{"compound": "ZnAuPd", "space_group": "#8", "system": "ε_biax = -1.5% in the (001) plane", "method": "DFT-PBEsol", "mean atomic volume [Å3/atom]": 15}
{"compound": "Sr2NBr", "space_group": "#160", "system": "lattice parameters set to Ca2NBr values", "method": "RS-DDH", "calculated minimum direct energy gap [eV]": 3.148}
{"compound": "Pt3TeSSe4", "space_group": "#156", "system": "+2% (0001) biaxial strain, out-of-plane dimension fixed", "method": "HSE06+D3(BJ)", "remark": "doubtful: it relaxed to a cell whose proportions differ from the given one's by over 8%", "density of states within about 0.2 eV of the Fermi energy [states/eV per atom]": 0.238, "elastic strain energy [meV per atom]": 13.83, "mean in-plane stress σ_∥ (positive = tensile) [GPa]": 5.435}
{"compound": "chalcopyrite ZnSiP2", "space_group": "#122", "system": "ε_biax = -1% in the (100) plane", "method": "DFT-r2SCAN", "c lattice constant [Å]": 10.35, "D_calc [g/cc]": 3.459, "mean nearest-neighbour (NN) spacing [Å]": 2.271, "shortest Si–neighbor distance in the first coordination shell [Å]": 2.244, "longest center-to-vertex distance in the Si coordination polyhedron [Å]": 2.246, "out-of-plane strain ε_⊥ for the (100) orientation [%]": 0.880, "experimental value": "unstrained ZnSiP2 (I-42d): a = 5.4, c = 10.44 Å, density = 3.39 g/cm³ (X-ray)"}
{"compound": "FeBaO3", "space_group": "#221", "system": "-2.25% (001) biaxial strain, out-of-plane dimension fixed", "method": "DFT-HSE06", "remark": "without LO-TO splitting", "maximum zone-center phonon frequency (no LO-TO splitting) [cm⁻¹]": 492}
{"compound": "ZrAs2O6F2", "space_group": "#164", "system": "at p = 8 GPa", "method": "DFT (LDA)", "remark": "without LO-TO splitting", "maximum zone-center phonon frequency (no LO-TO splitting) [cm⁻¹]": 1010}
{"compound": "Lu2NS", "space_group": "#160", "method": "r2SCAN+SOC", "mean atomic volume [Å3/atom]": 16}
{"compound": "Ga2Au2ScSr", "space_group": "#164", "method": "PET-OMAD-S (machine-learned potential)", "lowest optical phonon frequency at Γ (imaginary shown as negative) [cm⁻¹]": 62.66}